1. VPd3 (space group Fmmm, No. 69), (001) in-plane biaxial strain of +1%: PET-OMat-S (machine-learned potential) cell volume per atom 14.7 Å^3/atom [expt.: unstrained VPd3 (I4/mmm): volume = 14.34 Å³/atom (diffraction)]
2. β-cobalt(II) pyrophosphate: GGA-PBEsol cell volume per atom 10.6 Å^3/atom [expt.: volume = 11.36 Å³/atom (298 K, diffraction)]
3. TiIrGa5 (space group P4/mmm, No. 123): PBEsol+DMFT largest long-lived d-shell local moment in the paramagnetic state 0.164 μB, maximum instantaneous local moment of a d shell 1.652 μB, effective mass enhancement 1.110
4. HfZrSiO6 (space group I4mm, No. 107), with the lattice vectors of HfZrTiO6: MS-B86bl (remark: doubtful) reciprocal of the direction-averaged inverse hole effective mass 1.069 m₀
5. Hf2Mo3N4 (space group P-3m1, No. 164): WC calculated Eg 0.00 eV
6. C20H28Br2O4 (space group P21/c, No. 14): HSE06+D3(BJ) (remark: doubtful: the cell isn't fully relaxed) enthalpy of formation -0.25 eV per atom
7. alpha-O (space group C2/m), started as C2/c: r2SCAN+D3(BJ) Voigt–Reuss–Hill shear modulus 1.65 GPa, E_VRH 4.36 GPa, highest spin magnetic moment among all atomic sites 0.659 μB, relative energy vs. the C2/m polymorph 0.00 meV/atom, νH 0.324
8. zirconium diselenide (space group R3m, No. 160): HSE06+D3(BJ) calculated Eg 0.22 eV [expt.: ZrSe2 (P-3m1): band gap = 1.2 eV]
9. S (space group C2/c), +0.75% biaxial strain in the (100) plane: rev-vdW-DF2 reciprocal of the direction-averaged inverse hole effective mass 1.828 m₀, E_strain 0.059 meV/atom, mean in-plane stress (negative in compression) 0.100 GPa
10. AgCu8 (space group P-31m, No. 162), -0.5% uniaxial strain parallel to [1-100]: GGA-PBEsol cell volume per atom 12.0 Å^3/atom
11. Cu2HgSnS4 (space group I-42m), -2% biaxial strain in the (001) plane: r2SCAN-L cell volume per atom 21.4 Å^3/atom
12. ordered Rb1.5K0.5CuAs (space group Pm, No. 6): r²SCAN (remark: doubtful) reciprocal of the direction-averaged inverse hole effective mass 2.148 m₀
13. K4HgP2 (space group R-3m), +1% biaxial strain in the (11-20) plane, other dimensions held: HSE06@PBE calculated Eg 1.52 eV
14. Pd2Ni (space group Pnma, No. 62), non-spin-polarized: GGA-PBEsol cell volume per atom 13.2 Å^3/atom
15. Sr2CdSeO6 (space group Fm-3m), on the lattice of Ba2CdSeO6: GGA-PBEsol bulk modulus K 97 GPa
16. SnNb3Se6Te2 (space group P3m1, No. 156), at a pressure of 4.5 GPa: HSE calculated Eg 0.00 eV
17. LaZnAl2Ge (space group I4mm, No. 107): PET-OMAD-S (machine-learned potential) min. optical phonon freq. at Γ (imag. as negative) 83.54 cm^-1
18. MgLaZn2In (space group F222, No. 22), I-4m2 ordering: r²SCAN calculated Eg 0.00 eV
19. Ce2Pt4ZnPb3 (space group P-4m2, No. 115): GGA-PBEsol magnetic moment 0.14 Bohr magnetons per atom
20. BaAg2 (space group Imma, No. 74), with the lattice vectors of BaZn2: WC calculated Eg 0.00 eV
21. Sr2RuFeO6 (space group C2/m, No. 12): BEEF-vdW (remark: doubtful: the result may owe much to the strain of another method's geometry) magnetic moment 0.71 Bohr magnetons per atom
22. tetragonal calcium titanium oxide (space group I4/mcm, No. 140), uniaxial strain ∥ [001]: -2.25%, transverse dimensions constant: GGA-PBEsol reciprocal of the direction-averaged inverse hole effective mass 1.981 m₀, E_strain 7.865 meV/atom, axial stress under uniaxial loading (tensile positive) -9.973 GPa
23. Cr2Ir (space group Fd-3m, No. 227): HSE calculated Eg 0.00 eV
24. ZnAg3 (space group Pm-3m): vdW-DF-cx C44 61.64 GPa, νH 0.361, aggregate compressional wave velocity VP 4.025 km/s, transverse acoustic velocity vT in polycrystalline form 1.878 km/s, Debye temperature ΘD from the average sound velocity 248.8 K
25. C7H7FO4 (space group P-1, No. 2): rVV10 min. optical phonon freq. at Γ (imag. as negative) 32.60 cm^-1
26. MgC12, nanosheet: r²SCAN work function φ 3.37 eV
27. Tl2TeS4 (space group C2/m): BEEF-vdW cell volume per atom 30.7 Å^3/atom
28. A15 Nb3Si (space group Pm-3n, No. 223), (001) in-plane biaxial strain of -2.25%: OFR2 cell volume per atom 15.9 Å^3/atom [expt.: unstrained Nb3Si (Pm-3m): volume = 18.79 Å³/atom (diffraction)]
29. xenon (space group P63/mmc, No. 194), (0001) in-plane biaxial strain of -2.4%: HSE06+D3 calculated Eg 7.36 eV [expt.: unstrained Xe (Fm-3m): band gap = 9.3 eV (exciton series limit in absorption and reflection)]
30. AuCu2GeTe4 (space group I-42m, No. 121), (001) in-plane biaxial strain of +2%: GGA-PBEsol cell volume per atom 27.1 Å^3/atom
31. RbCuC2 (space group P42/mmc, No. 131): DFT-LDA (remark: doubtful: it relaxed to a cell whose proportions differ from the given one's by over 8%) electron effective mass m* 0.33 m₀
32. Cr2FePtNi2 (space group P4mm, No. 99): GGA-PBEsol cell volume per atom 11.6 Å^3/atom